Computed values

compound	space group	functional	result	expt.
Pa3Pd2Si4	C2/m, monoclinic	r2SCAN	reflectance (λ = 450 nm) 47 %; reflectance (λ = 550 nm) 52 %; reflectance (λ = 633 nm) 53 %; reflectance (λ = 650 nm) 53 %	-
Rb3AuTe2	R-3c, rhombohedral	r²SCAN+rVV10	electron occupation of the 4p subshell per rubidium atom 6.0; DOS-weighted average of E − E_VBM over occupied Rb 4p states -10.93 eV; electron occupation of the 5d subshell per gold atom 9.8; DOS-weighted average of E − E_VBM over occupied Au 5d states -2.95 eV; electron occupation of the 5s subshell per tellurium atom 1.8; DOS-weighted average of E − E_VBM over occupied Te 5s states -9.58 eV	-
Ca2AgGa3	Cm, monoclinic	r2SCAN	stiffness matrix element C11 94.6 GPa; stiffness matrix element C12 42.4 GPa; stiffness matrix element C13 28.4 GPa; stiffness matrix element C22 111 GPa; stiffness matrix element C23 37.8 GPa; stiffness matrix element C33 98.9 GPa	-
CaPa2F11	Ibam, orthorhombic	r2SCAN	magnetization M 0.1 μB per atom	-
Sr3MoN4	C2/c, monoclinic	r²SCAN shifted to the HSE06 gap	static refractive index n(0) 2.27; electronic dielectric constant 5.15; refractive index n (λ = 589 nm) 2.39; long-wavelength birefringence 0.039; birefringence at 589 nm 0.046; Abbe's number 13	-
Ra2Eu(BO3)2	C2/m	r2SCAN	orbital-resolved DOS at E_F for Ra 6d (eV⁻¹ per Ra atom) 0.002; orbital-resolved DOS at E_F for Eu 5d (eV⁻¹ per Eu atom) 0.001; orbital-resolved DOS at E_F for Eu 4f (eV⁻¹ per Eu atom) 0.47; orbital-resolved DOS at E_F for B 2p (eV⁻¹ per B atom) 0.001; orbital-resolved DOS at E_F for O 2p (eV⁻¹ per O atom) 0.001	-
ZrOS	P213	r2SCAN	effective mass of electrons 1.30 m_e	-
Cs2MoBr2F4	I4/mmm	r²SCAN+U+rVV10	formation energy per atom -2.5 eV/atom	-
LaRuZnGa2	P4/mmm	r2SCAN	imaginary dielectric function ε_2 (interband only) at 0.5 eV 6.5; imaginary dielectric function ε_2 (interband only) at 0.75 eV 11; imaginary dielectric function ε_2 (interband only) at 1 eV 14; imaginary dielectric function ε_2 (interband only) at 1.25 eV 14; imaginary dielectric function ε_2 (interband only) at 1.5 eV 13; imaginary dielectric function ε_2 (interband only) at 2 eV 13	-
TiCo2Ga5	I4/mmm, tetragonal	r2SCAN	shear modulus 76.1 GPa; Young's modulus E 192 GPa; Poisson's ratio ν 0.26; ρ_calc 7.86 g/cm3; bulk modulus 133 GPa; A_U 0.12	-
Sc2ZrZn5	I4/mmm	r2SCAN	site-averaged Sc spin moment (incl. induced contributions) 0.26 μ_B	-
BaSnSb	P4/nmm, tetragonal	r²SCAN+rVV10	DOS at E_F with SOC 0.43 per eV per atom	-
CaPb(BO3)2	R-3, rhombohedral	r2SCAN	magnitude of e²qQ/h at the O site 4.79 MHz; highest ν_NQR(O) 1.27 MHz	-
C16H14K2N6O5	C2	r²SCAN+rVV10	volume per atom 10 Å³ per atom	volume = 11.08 Å³/atom (293 K, diffraction)
K3Y2TiS6	C2/m	r2SCAN	hole eff. mass (b direction) 4.0 m_e	-
C12H22F3OP	Cc	r²SCAN+rVV10	Bader volume averaged over C sites 9.2 Å^3; Bader volume averaged over H sites 6.5 Å^3; Bader volume averaged over P sites 6.8 Å^3; Bader volume averaged over O sites 17.4 Å^3; Bader volume averaged over F sites 15.4 Å^3	-